Task: estimate the PBEsol+SOC result for In3GaO in Pm-3m, No. 221.
Answer: calculated band gap 0.00 eV

Task: estimate the hybrid DFT (HSE06) result for ErOH in F-43m, No. 216.
Answer: calculated band gap 1.44 eV

Q: What does DFT (r2SCAN) give for BaInTe2F in P4/mmm, No. 123?
A: The calculated band gap is 0.00 eV.

Q: What does HSE03 give for CrCoPd6 in P4/mmm (remark: not the ground state)?
A: The calculated band gap is 0.00 eV.

Task: estimate the HSEsol result for Pt2Cu3 in I4/mmm.
Answer: calculated band gap 0.00 eV

Task: estimate the MS-PBEl result for ZrNb3Se8 in R-3m, No. 166 (biaxially strained by -2.4% in the (0001) plane).
Answer: calculated band gap 0.00 eV

Q: What does AM05 give for CaY3Al8 in R3m, No. 160?
A: The calculated band gap is 0.00 eV.

Task: estimate the DFT (PBEsol) result for Ga3PO7 in R3m, No. 160.
Answer: calculated band gap 3.37 eV

Q: What does DFT (r2SCAN) give for Co3PdPt2 in Amm2, No. 38 (lattice parameters set to Co3PdNi2 values)?
A: The calculated band gap is 0.00 eV.

Task: estimate the DFT-LDA result for C10H6Te2 in P-1, No. 2 (biaxially strained by -3.6% in the (001) plane).
Answer: calculated band gap 1.87 eV

Q: What does DFT-LDA give for hexagonal InGaO3 in P63/mmc (+2.25% shear strain between [11-20] and [0001])?
A: The calculated band gap is 1.47 eV.
Experimentally, unstrained InGaO3 (β-Ga2O3 type, C2/m) has a band gap of 3.3 eV (approximate).

Q: What does PBEsol+SOC give for FeCo2Ga in Fm-3m (at 6 GPa)?
A: The calculated band gap is 0.00 eV.
Experimentally, FeCo2Ga (Fm-3m) at ambient pressure has a band gap of 0 eV (metallic, no gap).